Calculated properties

- tetragonal IrCuAl2 (P4/mmm), ε_biax = -3% in the (100) plane, all other strains zero: PET-OMat-S (machine-learned potential) lowest optical phonon at the zone centre (negative if imaginary) 131.1 cm⁻¹
- monoclinic ordered W0.25Mo0.75Te2 (Pm), -0.5% uniaxial strain parallel to [010]: PBE+D3(BJ) lattice constant a 6.322 Å, lattice constant b 3.459 Å, lattice constant c 13.38 Å, density 8.492 g/cm³, mean distance to the nearest neighbour 2.732 Å, shortest distance from Mo to its first shell of neighbours 2.700 Å
- rhombohedral Sc2BiAlO6 (R3): DFT-LDA hole mass (harmonic mean over directions) 3.282 m_e
- orthorhombic Sr2Hf2SiCl5 (Immm), ε_biax = +1% in the (010) plane, all other strains zero: GGA-PBE computed band gap 0.00 eV
- monoclinic HfNbV2O8 (C2/m), +1.2% biaxial strain parallel to (100): PET-OMat-S (machine-learned potential) volume 11.7 Å³ per atom
- orthorhombic bismuth selenide bromide (Pnma), +0.8% uniaxial strain parallel to [100]: PBE+D3(BJ) longest distance from Br to its first shell of neighbours 3.068 Å
- Sm3InN (Pm-3m), -0.75% uniaxial strain along [001]: GGA-PBE density of states within about 0.2 eV of the Fermi level 3.936 states/eV per atom, spin polarisation near the Fermi level 75.28 %, largest spin moment on one atom 5.410 μB, energy relative to the unstrained cell 0.387 meV/atom, uniaxial stress, positive in tension -0.621 GPa
- trigonal Cu3IBr2 (P-3m1): r2SCAN meta-GGA lowest optical phonon at the zone centre (negative if imaginary) -47.72 cm⁻¹
- hexagonal lanthanum oxysulphide, +1.2% biaxial strain parallel to (11-20): optB88-vdW energy relative to the unstrained cell 2.809 meV/atom, mean in-plane stress, positive in tension 1.952 GPa
- Ca3Hf3Ge2C2 (P-4m2): SCAN (remark: doubtful: it includes the strain energy of another functional's geometry) energy of formation -0.30 eV per atom
- monoclinic ordered Ga0.75Al0.25As (Pm), +1% biaxial strain parallel to (001): HSE06@PBE computed band gap 1.36 eV [measured: Ga0.75Al0.25As (alloy, F-43m): band gap = 1.81 eV (film, 300 K, direct, reflectivity)]
- Cu2FeTiSe4 (I-42m): DFT-LDA density of states within about 0.4 eV of the Fermi level 0.627 states/eV per atom, largest spin moment on one atom 3.040 μB
- cubic cobalt rhodium oxide (Fd-3m), -0.75% biaxial strain parallel to (001): GGA-PBE largest spin moment on one atom 2.258 μB, energy relative to the unstrained cell 1.097 meV/atom, mean in-plane stress, positive in tension -1.796 GPa [measured: unstrained CoRh2O4 (cubic spinel, Fd-3m): ordered moment = 3.11 μB (for Co, 4 K, neutron powder diffraction)]
- tetragonal Pb2ZrSnO6 (I4/m): GGA-PBE volume 14.4 Å³ per atom
- hexagonal InGaSSe (P-6m2), -3% uniaxial strain parallel to [1-100]: PBE+D3 energy relative to the unstrained cell 5.370 meV/atom, uniaxial stress, positive in tension -2.130 GPa
- hexagonal AlTiGeN (P-6m2), under 1.5 GPa pressure: r2SCAN meta-GGA (remark: doubtful) density of states within about 0.2 eV of the Fermi level 0.295 states/eV per atom
- B1 scandium(III) nitride, ε_biax = +3% in the (111) plane, all other strains zero: GGA-PBEsol computed band gap 0.00 eV [measured: unstrained ScN (Fm-3m): band gap = 0.9 eV]
- orthorhombic Zn6B2C3O3 (Pmm2), under 6 GPa pressure: GGA-PBE volume 11.2 Å³ per atom
- orthorhombic AuZn2Ge2 (Ccc2): r2SCAN+D3(BJ) density of states within about 0.2 eV of the Fermi level 0.337 states/eV per atom
- tetragonal ordered Hf0.5Zr0.5O2 (P-4m2), +1.2% biaxial strain parallel to (100): GGA-PBE energy relative to the unstrained cell 2.227 meV/atom, mean in-plane stress, positive in tension 2.704 GPa
- monoclinic ZrNb7 (P2/m): ADP (force field) shear modulus (Hill average) 50.25 GPa, Young's modulus (Hill average) 133.6 GPa
- trigonal TaPtS2Se2 (P-3m1), with the lattice vectors of VPtS2Se2: DFT-LDA density of states within about 0.2 eV of the Fermi level 0.363 states/eV per atom
- trigonal Al3P2As (P3m1): PET-OMAD-S (machine-learned potential) (remark: without LO-TO splitting) top optical phonon 452 cm⁻¹
- orthorhombic MnPtPdNi (Pmmm): DFT-LDA (remark: doubtful: it includes the strain energy of another functional's geometry) energy of formation -0.06 eV per atom